Calculated properties

When ordered Ge$_{0.5}$Si$_{0.5}$O$_{2}$ in Cmmm (biaxial ε$_{∥}$ = -1.5%, (001) plane) is calculated with PBE+D3, the volume is 8.7 A^3/atom.
When NbTiO$_{4}$ in I$\bar{4}$m2 (biaxial ε$_{∥}$ = +3.6%, (001) plane) is calculated with CHGNet 0.3.0 (machine-learned potential), the volume is 12.8 A^3/atom.
We ran SevenNet-0 (machine-learned potential) on Zr2TiGeO8 in Cm (-3.6% biaxial strain in the (010) plane) and found that its volume is 13.1 A^3/atom.
When Pb$_{6}$SeTe$_{5}$ in P$\bar{3}$m1 (-2% strain applied along the [11$\bar{2}$0] axis) is calculated with PBEsol, the volume is 32.3 A^3/atom.
When Cu$_{5}$AgPt$_{2}$ in Cmmm (biaxial ε$_{∥}$ = -1.5%, (010) plane) is calculated with PBE, the volume is 13.6 A^3/atom.
We ran PBE on Hg$_{2}$Ag$_{3}$Zr$_{3}$ in Pmm2 and found that its volume is 20.4 A^3/atom.
When Ga$_{2}$Zn in Fm$\bar{3}$m is calculated with r2SCAN, the volume is 18.0 A^3/atom.
When hexagonal-diamond germanium (biaxial ε$_{∥}$ = -2.4%, (10$\bar{1}$0) plane) is calculated with LDA, the volume is 22.0 A^3/atom. Experiment gives unstrained Ge (Fd-3m) a volume of 22.64 Å³/atom (298 K, diffraction).
When Ge$_{2}$Si in C2/m (P = 8 GPa) is calculated with GFN1-xTB (tight binding), the volume is 21.6 A^3/atom.
When CdZn5STe5 in P3m1 is calculated with r2SCAN+D3(BJ), the volume is 27.6 A^3/atom.
We ran r2SCAN on Ti$_{2}$ZrBa$_{3}$O$_{9}$ in Amm2 (biaxial ε$_{∥}$ = -1%, (001) plane) and found that its volume is 13.3 A^3/atom.
When AlB$_{5}$N$_{6}$ in R3 (P = 4 GPa) is calculated with CHGNet 0.3.0 (machine-learned potential), the volume is 6.6 A^3/atom.
We ran PBEsol on Si3CGe2 in P3m1 (-1.5% biaxial strain in the (10-10) plane) and found that its volume is 17.0 A^3/atom.
When HgCd$_{2}$F$_{6}$ in P$\bar{3}$m1 (biaxial ε$_{∥}$ = -1.5%, (0001) plane) is calculated with MACE-MPA-0 (machine-learned potential), the volume is 14.2 A^3/atom.
We ran PBE on α-AlF3 in R-3c and found that its volume is 11.6 A^3/atom. When AlF3 (R-3c) is measured, the volume is 10.92 Å³/atom (diffraction).
We ran LAK on zirconium(IV) oxide in P4$_{2}$/nmc and found that its volume is 11.7 A^3/atom. Experimentally, it has a volume of 11.16 Å³/atom (diffraction).